Computed values

In the lab, Ba2FeMoO6 (Fm-3m) shows a saturation moment per atom of 0.39 μB (powder, 5 K, SQUID magnetometry at 5 T). With DFT (PBEsol), we obtain for double perovskite barium iron molybdate a magnetization M of 0.40 μ_B/atom. Calculations on trigonal AuCoNi₈Sn₂ (P3m1) with DFT (r2SCAN) yield a magnetization M of 0.24 μ_B/atom. Calculations on tetragonal AgCo₄ (I4/m) (-3% biaxial strain parallel to (001)) with DFT (LDA) yield a magnetization M of 1.28 μ_B/atom. Calculations on monoclinic CoRh₂Se₄ (C2/m) (+1.8% shear deformation between [001] and [010]) with DFT (PBEsol) yield a magnetization M of 0.10 μ_B/atom. With DFT (PBEsol), we obtain for Fe2PtNiN (P4/mmm) (at 5 GPa) a magnetization M of 1.20 μ_B/atom. Calculations on tetragonal Co₂NiTi (P4/mmm) (external pressure of 7.5 GPa) with WC yield a magnetization M of 0.32 μ_B/atom. Calculations on tetragonal Nb₂PtV (P4₂/mmc) ((001)-layered antiferromagnetic order) with DFT (r2SCAN) yield a magnetization M of 0.00 μ_B/atom. With DFT (r2SCAN), we obtain for trigonal HfMnO₉Pb₃Ti (P3m1) a magnetization M of 0.20 μ_B/atom. Calculations on cubic NNi₈ (Fm-3m) (uniaxial ε_[001] = +1.5%, ε⊥ = 0) with DFT (PBEsol) yield a magnetization M of 0.26 μ_B/atom. Calculations on CeBr3 (P63/m) with Hartree-Fock yield a magnetization M of 0.25 μ_B/atom. With SOGGA, we obtain for Mn2Co3Ga (P-3m1) a magnetization M of 1.33 μ_B/atom. Calculations on tetragonal O₄V₂Zn (external pressure of 4 GPa) with hybrid DFT (HSE06) yield a magnetization M of 0.00 μ_B/atom. Calculations on tetragonal uranium diantimonide (P4/nmm) (+0.5% strain applied along the [110] axis) with DFT (r2SCAN) yield a magnetization M of 0.00 μ_B/atom. Calculations on orthorhombic CoCu₃Ni₄ (Cmmm) (in the unit cell of CoNi₄Ag₃) with r2SCAN+rVV10 yield a magnetization M of 0.56 μ_B/atom. With HISS, we obtain for Fe2Cr3O12 (P21/c) (on the lattice of Fe2Se3O12) a magnetization M of 0.59 μ_B/atom. With DFT (PBEsol), we obtain for orthorhombic Ca₂CoCuO₄ (Cmmm) a magnetization M of 0.30 μ_B/atom. With MS-PBEl, we obtain for hexagonal Mo₃Ni₂O₈ (P6₃mc) (+2% biaxial strain parallel to (0001)) (remark: doubtful: a label or description may not fit the structure that was computed) a magnetization M of 0.31 μ_B/atom. With DFT (PBEsol), we obtain for Ti2NbCrC3 (Cm) (on the lattice of Ti2TaNbC3) a magnetization M of 0.13 μ_B/atom. Calculations on orthorhombic CrCuNi₂ (F222) with DFT (PBEsol) yield a magnetization M of 0.00 μ_B/atom. With hybrid DFT (HSE06), we obtain for monoclinic Co₃MnW (Cc) a magnetization M of 1.43 μ_B/atom. With DFT (r2SCAN), we obtain for orthorhombic CoIn₆Mn₅ (Immm) a magnetization M of 1.50 μ_B/atom. Calculations on triclinic BaCa₅Ir₂O₁₂ (P1) with HLE16 yield a magnetization M of 0.30 μ_B/atom. With hybrid DFT (HSE06), we obtain for cubic F₆MgMn (Fm-3m) (up-down-up-down spin configuration) a magnetization M of 0.00 μ_B/atom. With mBJ, we obtain for tetragonal Cl₅MoORb₂ (I4mm) a magnetization M of 0.11 μ_B/atom.